Computed values

1. InGa₅N₅As (space group P3m1): DFT-HSE06 computed band-gap energy 0.0 eV
2. Mg₂Cd₄S₃Se₃ (space group P3m1): DFT-PBEsol harmonic mean of the directional hole effective masses 0.402 m_e, shear modulus (VRH average) 15.83 GPa, Young's modulus E in the Hill approximation 43.30 GPa, second-order elastic constant C11 77.23 GPa, second-order elastic constant C12 46.41 GPa
3. scheelite-type CaWO₄: DFT-r2SCAN maximum zone-centre vibrational frequency of the computational cell 925.3 cm^-1
4. Rb₂PdF₆ (space group P3̄m1), P = 5 GPa: SevenNet-l3i5 (machine-learned potential) V/N 15 A^3/atom [expt.: Rb2PdF6 (Fm-3m) at ambient pressure: volume 17.48 Å³/atom (diffraction)]
5. TiZr₂S₃Se₃ (space group P3m1): r2SCAN+D3(BJ) (remark: doubtful) CBM effective mass 0.93 m_e
6. Ti4Ru3Al (space group P4/mmm): DFT-HSE06 computed band-gap energy 0.0 eV
7. ZrTiPt₂Si₂ (space group P4̄m2), (001) plane strained biaxially by -1.5%: LAK strain energy per atom 5.874 meV per atom, mean in-plane stress σ_∥ (positive = tensile) -3.515 GPa
8. ordered AlP₀.₄Sb₀.₆ (space group R3m): DFT-HSE06 computed direct gap E_g,dir 1.038 eV, harmonic mean of the directional hole effective masses 0.253 m_e
9. TiRuIrIn (space group F4̄3m): DFT-PBEsol DOS within ~0.2 eV of E_F 0.168 states/eV per atom, mean Fermi velocity ⟨v_F⟩ 2.735 10⁵ m/s, shear modulus (VRH average) 102.7 GPa, Young's modulus E in the Hill approximation 267.6 GPa, second-order elastic constant C11 341.9 GPa, second-order elastic constant C12 169.7 GPa
10. B2 RuAl, biaxially strained by +1% in the (110) plane, cell otherwise fixed: DFT-HSE06 DOS within ~0.2 eV of E_F 0.647 states/eV per atom, mean Fermi velocity ⟨v_F⟩ 6.560 10⁵ m/s
11. CaPt2GaGe (space group I4mm): optB86b-vdW computed band-gap energy 0.0 eV
12. Sn₃Ge₈Si (space group P3m1): GFN1-xTB (tight binding) second-order elastic constant C44 20.61 GPa, Poisson's ratio from the Hill-averaged bulk and shear moduli 0.333, Vickers hardness H_V from an empirical formula 3.748 GPa, isotropic aggregate V_P 4.383 km s⁻¹, polycrystalline transverse sound velocity 2.194 km s⁻¹, Debye characteristic temperature from elastic data 247.6 K
13. AlGaPSb (space group Cc): DFT (LDA) bulk modulus B_0 71 GPa
14. CaAuSi2 (space group P63/mmc): AM05 V/N 20 A^3/atom
15. MgO (space group Fm3̄m): G0W0+BSE ground-state direct-exciton binding energy 0.624 eV, excitation energy of the lowest-lying bright excitonic state 7.338 eV, refractive index at λ = 589 nm from the Bethe–Salpeter equation 1.732 [expt.: exciton binding energy 145 meV (rocksalt), refractive index 1.74 (mean index)]
16. Rh4Bi4Se3S (space group R3): HISS+SOC V/N 20 A^3/atom